Crystal  Symmetry  measured  Theory  Result
triclinic CuWO4  P-1  band gap 2.3 eV (triclinic, wolframite-related, 300 K, optical absorption)  HSE06 hybrid DFT  computed band gap 3.52 eV
As5 Ge7  #12  -  r2SCAN meta-GGA  computed band gap 1.42 eV
Fe1 Hf5 Sb2  #140  -  r2SCAN meta-GGA  ρ 12.07 g cm⁻³; signed distance to the hull of all other phases (positive above) 18 meV atom⁻¹; cohesion energy 5.64 eV/atom; density of states at the Fermi level 0.74 per eV per atom
Be2 P4 Si1 Sn1  #31  -  r²SCAN+rVV10  average volume per atom 18.1 Å³/atom